We ran r2SCAN+rVV10 on tetragonal tantalum selenide Ta$_3$Se$_2$ (I4/mmm) and found that its atomic volume is 19.4 Å³ per atom. When Li3SbSe3 (Pna21) is calculated with r2SCAN+rVV10, the atomic volume is 22.1 Å³ per atom. When tetragonal zinc tin nitride ZnSnN$_2$ (P-4m2) is calculated with r2SCAN+rVV10, the atomic volume is 13.3 Å³ per atom. We ran r2SCAN+U on ScCm7Mo6O30 (P1) and found that its atomic volume is 12.8 Å³ per atom. We ran r2SCAN on Ba2SiSb4 (C2/m) and found that its atomic volume is 35.2 Å³ per atom. We ran HSE06 on cubic strontium gallium hydride SrGa$_2$H$_6$ (Pa-3) and found that its atomic volume is 13.1 Å³ per atom. When orthorhombic lithium calcium magnesium germanide Li$_3$CaMgGe$_4$ (Amm2) is calculated with r2SCAN, the atomic volume is 19.6 Å³ per atom. We ran r2SCAN on orthorhombic LiMgGa intermetallic (Pnma) and found that its atomic volume is 17.6 Å³ per atom. We ran r2SCAN+rVV10 on rhombohedral MgCd$_2$GeTe$_2$Se$_2$ (R3m) and found that its atomic volume is 28.9 Å³ per atom. When cubic Al$_{16}$SiAs$_{15}$ (I-43m) is calculated with r2SCAN, the atomic volume is 22.9 Å³ per atom. We ran r2SCAN on monoclinic LiLu$_2$Mg$_2$AsS$_4$ (C2/m) and found that its atomic volume is 19.7 Å³ per atom. When monoclinic NaBa$_2$Ag(BO$_3$)$_2$ (P2$_1$/c) is calculated with r2SCAN, the atomic volume is 15.2 Å³ per atom. When Th3Os (Cmcm) is calculated with r2SCAN, the atomic volume is 28.2 Å³ per atom. When trigonal Tb$_{11}$CdAuGe$_8$Si$_3$O$_{42}$ (P-3m1) is calculated with r2SCAN, the atomic volume is 11.1 Å³ per atom. We ran PBEsol on rhombohedral scandium zirconium nitride ScZrN$_2$ (R-3m) and found that its atomic volume is 11.5 Å³ per atom. When orthorhombic CuAsTe (Pnma) is calculated with HSE06, the atomic volume is 25.0 Å³ per atom. We ran r2SCAN+rVV10 on orthorhombic ordered YSe$_{0.75}$S$_{0.25}$ (Cmmm) and found that its atomic volume is 23.1 Å³ per atom. We ran r2SCAN+rVV10 on orthorhombic NiSeS (Imma) and found that its atomic volume is 18.2 Å³ per atom. When hexagonal ordered GeAs$_{0.5}$P$_{0.5}$ (P6$_3$mc) is calculated with r2SCAN+rVV10, the atomic volume is 23.2 Å³ per atom. When tetragonal LiMg$_4$Cd$_2$Ga intermetallic (I4/mcm) is calculated with r2SCAN, the atomic volume is 20.3 Å³ per atom. When trigonal barium praseodymium phosphide BaPr$_5$P$_4$ (P-3m1) (no spin) is calculated with r2SCAN+rVV10, the atomic volume is 31.6 Å³ per atom. We ran HSE06 on monoclinic KLa$_2$Ga$_3$Ge$_5$As$_4$O$_2$ (P2/m) and found that its atomic volume is 22.8 Å³ per atom. We ran r2SCAN on tetragonal Ta$_4$Pd$_5$Sn$_5$ intermetallic (I-4) and found that its atomic volume is 21.2 Å³ per atom. We ran r2SCAN on Cd2Ni2SnSbO8 (P2/m) and found that its atomic volume is 12.8 Å³ per atom. We ran rev-vdW-DF2 on CaZr2O2N2 (Cmc21) and found that its atomic volume is 12.8 Å³ per atom. When monoclinic lanthanum indium sulfide LaIn$_3$S$_6$ (P2$_1$/m) is calculated with HSE06, the atomic volume is 22.5 Å³ per atom. When monoclinic ordered Hg$_{0.5}$Cd$_{0.5}$O (C2/m) is calculated with r2SCAN+rVV10, the atomic volume is 15.0 Å³ per atom. In the lab, it shows a volume of 15.04 Å³/atom (diffraction). When clinopyroxene ZnSiO$_3$ (C2/c) is calculated with r2SCAN, the atomic volume is 11.1 Å³ per atom. When it is measured, the volume is 11.05 Å³/atom (diffraction). We ran optB86b-vdW on monoclinic barium zinc gallium nitride Ba$_4$ZnGaN$_4$ (C2/m) and found that its atomic volume is 22.1 Å³ per atom. When rhombohedral ErOCl (R-3m) is calculated with r2SCAN+rVV10, the atomic volume is 18.5 Å³ per atom. When triclinic RhPS (P1) is calculated with r2SCAN+rVV10, the atomic volume is 15.0 Å³ per atom. We ran r2SCANh on tetragonal bismuth magnesium oxide Bi$_2$MgO$_6$ (P4$_2$/mnm) and found that its atomic volume is 12.5 Å³ per atom.